Simulation summary

LDA run on Au₂SnBi (P6̄m2), P-6m2 order with 50% unlike pairs finished: electronic DOS in a window of about ±0.4 eV centered on the Fermi energy = 0.413 states/eV per atom
HSE06 run on Ba₄Ti₃O₁₀ (I4/mmm), on the lattice of Ba4Ge3O10 finished: calculated band-gap energy = 3.3 eV
LDA run on TaCrIrNi (Pmmm) (remark: without LO-TO splitting) finished: highest Γ-point phonon frequency = 275 1/cm
PBEsol run on InGa3Al4N2As6 (Cm) finished: heat of formation = -0.2 eV per atom
LAK run on NaCdF₃ (R3c) finished: absorption edge at α = 10 μm⁻¹ = 5.535 eV, reflectance (589 nm) = 3.379 %, index of refraction at 589 nm = 1.450, absorption index k at 589 nm = 0.000, index of refraction at 193 nm = 1.597, absorption index k at 193 nm = 0.266
DD-r2SCANH run on CdSbO₂F (P2₁/m) finished: calculated band-gap energy = 3.8 eV
HSE06+D3(BJ) run on alpha-As, +1% uniaxial strain along [1-100] finished: calculated band-gap energy = 0.0 eV [experimental value: unstrained As (amorphous): band gap = 1.18 eV (300 K)]
PBEsol+DMFT run on Hf₂NbC₂N (Imm2) finished: largest long-lived d-shell local moment in the paramagnetic state = 0.098 μB, largest unscreened (instantaneous) d-shell local moment = 1.651 μB, mass enhancement m*/m = 1.044
HSE06 run on Nb₂NiBi (P2₁/m) finished: electronic DOS in a window of about ±0.2 eV centered on the Fermi energy = 0.526 states/eV per atom
HSE12 run on Ti₃MoCo₂Si₂Ge (Imm2) finished: electronic DOS in a window of about ±0.4 eV centered on the Fermi energy = 0.295 states/eV per atom
PBEsol run on V₅InC₂ (Immm) finished: wavenumber of the lowest-lying optical phonon at the Brillouin zone centre (negative if imaginary) = 147.2 1/cm
SCAN run on YTi₂N₃ (I4/mmm) (remark: doubtful: the average over energy may be far from the value at the Fermi level itself, and can even change the other way) finished: electronic DOS in a window of about ±0.2 eV centered on the Fermi energy = 0.400 states/eV per atom
HSE06+BSE run on Pb₂FeTaO₆ (Pmm2), +1% uniaxial strain along [001] (remark: not the ground state) finished: BSE refractive index at 589 nm = 2.407
optB88-vdW run on Sb2O2Se (Immm), at 1.5 GPa finished: calculated band-gap energy = 0.0 eV
vdW-DF2 run on AgAu₂CuIn₂ (P3m1) finished: calculated band-gap energy = 0.0 eV
rVV10 run on C2H9N11O8 (C2/c) finished: volume per atom = 9 Å³/atom [experimental value: volume = 9.15 Å³/atom (85 K, diffraction)]
evGW0@r2SCAN run on CsInZnSe2 (Cmme) finished: calculated lowest direct bandgap = 0.608 eV
HSE06+D3 run on Hf2SnS4Se2 (P3m1), at 1 GPa finished: calculated lowest direct bandgap = 2.082 eV, harmonic mean of the directional hole effective masses = 0.327 m₀
r²SCAN run on ZnSc₂O (R3̄m) finished: density ρ = 4.671 g/cm³, nearest-neighbor distance averaged over all atoms = 2.392 Å, a = 3.209 Å, lattice constant c = 20.48 Å, ⟨dNN⟩ (Zn site, 12-fold coordination) = 3.023 Å
r²SCAN run on Hg₄Zn₃Se₂Te₅ (R3m) finished: volume per atom = 31 Å³/atom
SCAN+rVV10 run on Ru3Al2Si (Cmmm) finished: heat of formation = -0.9 eV per atom
r2SCAN+D3(BJ) run on HfSnPtSe₆ (R3) finished: heat of formation = -0.8 eV per atom
HISS run on Ag₃Mn₃VS₈ (R3̄m) finished: volume per atom = 19 Å³/atom
CAM-B3LYP run on MgAu₂SiSe₄ (I4̄2m) finished: calculated lowest direct bandgap = 3.351 eV
PBEsol run on SrCoNi₃O₈ (R3̄m) finished: shear sound speed (polycrystalline) = 2.966 km s⁻¹, Debye temperature derived from elastic moduli = 430.2 K
CHGNet 0.3.0 (machine-learned potential) run on SrPt4O8 (R-3m) finished: elastic stiffness coefficient c11 = 170.6 GPa, elastic stiffness coefficient c12 = 76.46 GPa, elastic stiffness coefficient c13 = 36.89 GPa, elastic stiffness coefficient c33 = 56.86 GPa, elastic stiffness coefficient c44 = -145.0 GPa
revPBE0 run on C₄H₁₀N₂O₂ (Pnma), +0.8% biaxial strain in the (100) plane finished: calculated band-gap energy = 7.0 eV
HSE06 run on Li9BiSb2 (Immm), +1.5% biaxial strain in the (001) plane finished: volume per atom = 18 Å³/atom
PET-OMat-S (machine-learned potential) run on TaPt₂ (Immm) (remark: without LO-TO splitting) finished: highest Γ-point phonon frequency = 166 1/cm
r²SCAN run on TiAlB₄ (P6/mmm), +1.5% biaxial strain in the (11-20) plane finished: strain along the (112̄0) plane normal = -0.247 %
SCAN0 run on RbAgHgS₂ (I4̄m2) finished: calculated lowest direct bandgap = 1.996 eV
PET-OMAD-S (machine-learned potential) run on HfTi3C3Si (R3m), -0.5% uniaxial strain along [0001] finished: ΔE vs. the undeformed cell = 0.252 meV per atom, applied uniaxial stress (σ > 0 for tension) = -1.389 GPa